When HfTi₄VN₆ in P3m1, #156 is calculated with r²SCAN, the volume is 9.7 Å³ per atom.
We ran PET-OMAD-S+D3(BJ) (machine-learned potential) on ordered Mg₀.₅Hg₀.₅GeAs₁.₅P₀.₅ in P1, #1 and found that its volume is 23.3 Å³ per atom.
We ran LDA on VGe₂ in I4/mmm, #139 and found that its volume is 13.9 Å³ per atom.
When MoP₂ in C2/m, #12 ((001) biaxial strain, ε = +1.5%) is calculated with PET-OMat-S (machine-learned potential), the volume is 15.0 Å³ per atom.
When ordered Rb₀.₅K₀.₅F in R3̄m, #166 is calculated with SCAN+rVV10, the volume is 20.0 Å³ per atom.
We ran PET-MAD-S 1.6 (machine-learned potential) on ZnO ((101̄0) biaxial strain, ε = -1.5%) and found that its volume is 11.7 Å³ per atom. Measurements on unstrained ZnO (P63mc) find a volume of 11.80 Å³/atom (diffraction).
When MgCdSi2As4 in I-4 is calculated with r²SCAN, the volume is 23.6 Å³ per atom.
We ran rev-vdW-DF2 on ordered PbCaI₀.₅Br₃.₅ in Cm, #8 and found that its volume is 35.4 Å³ per atom.
We ran LDA on Ag₃RbS₂ in P4̄m2, #115 (at 0.5 GPa) and found that its volume is 21.4 Å³ per atom. When Ag3RbS2 (C2/m) at ambient pressure is measured, the volume is 23.08 Å³/atom (diffraction).
When Al₅NAs₃Sb in Cm, #8 is calculated with GGA-PBEsol, the volume is 20.6 Å³ per atom.
When MoPt₂Cu in Pmmm, #47 is calculated with r²SCAN+SOC, the volume is 14.3 Å³ per atom.
When Be₃MgSeTe₃ in R3m, #160 (ε_[0001] = -2.4%, uniaxial) is calculated with GGA-PBEsol, the volume is 22.8 Å³ per atom.
We ran HSE on Ba2Sb in I4/mmm and found that its volume is 43.6 Å³ per atom.
We ran r²SCAN+rVV10 on Ni4Zn3Al in I4/mmm (at 7.5 GPa) and found that its volume is 11.1 Å³ per atom.
We ran PET-OMat-S (machine-learned potential) on L21 TaFe₂Al and found that its volume is 12.9 Å³ per atom.
We ran HSE on Nb3Rh in Pm-3n (-1% biaxial strain in the (111) plane) and found that its volume is 16.7 Å³ per atom. Measurements on unstrained Nb3Rh (Pm-3n) find a volume of 16.73 Å³/atom (diffraction).
When MgAl2O4 spinel in Fd-3m (-2% biaxial strain in the (110) plane) is calculated with PET-OMAD-S (machine-learned potential), the volume is 9.3 Å³ per atom. Experimentally, unstrained MgAl2O4 (Fd-3m) has a volume of 9.42 Å³/atom (diffraction).
When Ca₂ZnTe₂S in Immm, #71 is calculated with BEEF-vdW, the volume is 28.3 Å³ per atom.
When In₃AlN₃P in Cm, #8 is calculated with HSE, the volume is 16.1 Å³ per atom.
When Nb₃W₅ in Cmmm, #65 is calculated with HISS, the volume is 16.3 Å³ per atom.
When ordered Ta₀.₅Nb₀.₅Co₃Al₂ in I4/mmm, #139 ((001) biaxial strain, ε = -2.25%) is calculated with HSE, the volume is 11.6 Å³ per atom.
We ran GGA-PBEsol on Ca₄Bi₆O₁₃ in Amm2, #38 (at 20 GPa) and found that its volume is 13.4 Å³ per atom.
We ran LDA on SiH in R3̄m, #166 and found that its volume is 14.7 Å³ per atom. Measurements on SiH (P-3m1) find a volume of 17.15 Å³/atom (diffraction).
When Cu2HgBrCl2I in P1 is calculated with PET-OMAD-S (machine-learned potential), the volume is 26.4 Å³ per atom.